Simulation summary

Crystal & Functional & Calculated energy band gap [eV] & lab value \\
\hline
MnSiO$_3$ clinopyroxene & B3LYP & 4.47 & - \\
CdI2-type CoBr$_2$ & PBE0 & 4.34 & CoBr2 (P-3m1): band gap 3.0 eV (film, 1 layer, scanning tunnelling spectroscopy) \\